Computed values

## tetragonal ordered W0.8Mo0.2 [I4/m, No. 87]
r²SCAN results
volume per atom: 15.8 A^3/atom

## rhombohedral Cr3Ta2Ge [R-3m, No. 166]
r²SCAN results
volume per atom: 13.9 A^3/atom

## orthorhombic Mo14VZr [Cmmm, No. 65]
r²SCAN results
volume per atom: 15.8 A^3/atom

## monoclinic Mo3WVTi [P21/m, No. 11]
r²SCAN results
volume per atom: 15.3 A^3/atom

## rhombohedral K3CuC4N4 [R3c, No. 161]
r²SCAN results
volume per atom: 19.1 A^3/atom

## monoclinic Tl2Te2Se3 [C2/m, No. 12]
r²SCAN+rVV10 results
volume per atom: 30.9 A^3/atom

## hexagonal Ga3PdNi2Sc3 [P-62m, No. 189]
r²SCAN results
volume per atom: 16.0 A^3/atom

## trigonal CeNaCsCl6 [P-31c, No. 163]
r²SCAN+rVV10 results
volume per atom: 35.7 A^3/atom

## monoclinic PuCeLi2Se4 [P2/m, No. 10]
r²SCAN results
volume per atom: 25.0 A^3/atom

## orthorhombic CuSrBaGe3 [Fmmm, No. 69]
r²SCAN results
volume per atom: 25.4 A^3/atom

## MgWO4 [C2/c]
r²SCAN results
volume per atom: 11.4 A^3/atom
observed: MgWO4 (P2/c): volume 11.00 Å³/atom (diffraction)

## tetragonal FeTa5 [P4/mmm, No. 123]
r²SCAN results
volume per atom: 16.9 A^3/atom

## tetragonal Na2Rb2SI2 [I4/mmm, No. 139]
r²SCAN+rVV10 results
volume per atom: 37.5 A^3/atom

## monoclinic Ir2Ti [C2/m, No. 12]
r²SCAN results
volume per atom: 14.5 A^3/atom

## orthorhombic Np2RhKS4 [Cmcm, No. 63]
r²SCAN results
volume per atom: 23.4 A^3/atom

## orthorhombic Zn5Ag5La2 [Pmmm, No. 47]
r²SCAN results
volume per atom: 19.6 A^3/atom

## Sc4Ru3Pd [P4/mmm]
r²SCAN results
volume per atom: 16.6 A^3/atom

## monoclinic Zr2NpSr3N6 [C2/m, No. 12]
r²SCAN results
volume per atom: 15.2 A^3/atom

## monoclinic Sr2CmRuO6 [P21/c, No. 14]
r²SCAN results
volume per atom: 14.1 A^3/atom

## tetragonal Ir4HfCa2Ge3 [P-4m2, No. 115]
r²SCAN results
volume per atom: 18.7 A^3/atom

## MnHCO3 [P21/c]
r²SCAN+U+rVV10 results
volume per atom: 10.2 A^3/atom
observed: volume 10.39 Å³/atom (120 K, diffraction)

## orthorhombic AuCeBaSe2S [Cmcm, No. 63]
r²SCAN+rVV10 results
volume per atom: 26.6 A^3/atom

## hexagonal Ti3AsTe3 [P63/m, No. 176]
r²SCAN+rVV10 results
volume per atom: 24.9 A^3/atom

## tetragonal NiMn2Hf3 [P4/mmm, No. 123]
r²SCAN results
volume per atom: 15.6 A^3/atom

## monoclinic GaMg2Sr8 [C2/m, No. 12]
r²SCAN results
volume per atom: 43.7 A^3/atom

## monoclinic UTl2KBr8 [P2/m, No. 10]
r²SCAN+rVV10 results
volume per atom: 39.2 A^3/atom

## RbPuSe4 [P4/nbm]
r²SCAN+rVV10 results
volume per atom: 28.5 A^3/atom

## rhombohedral InSiPo [R-3m, No. 166]
r²SCAN+rVV10 results
volume per atom: 31.1 A^3/atom

## monoclinic Fe12Sc2P7 [Pm, No. 6]
r²SCAN results
volume per atom: 12.2 A^3/atom

## rhombohedral ordered NaBr0.2Cl0.8 [R-3m, No. 166]
r²SCAN results
volume per atom: 22.9 A^3/atom

## Ca3MgGa [Cmcm]
r²SCAN results
volume per atom: 30.1 A^3/atom

## Ca2Rh4ZnGe3 [P-4m2]
r²SCAN results
volume per atom: 17.7 A^3/atom